Simulation summary

C15 ZrMn2 (Fd-3m), spins ferromagnetic / LDA (remark: doubtful: it includes the strain energy of another functional's geometry) / energy of formation: -0.18 eV/atom; vs observed: ZrMn2 (P63/mmc): formation enthalpy = -66.6 kJ/mol, or -0.2301 eV/atom (high-temperature drop calorimetry)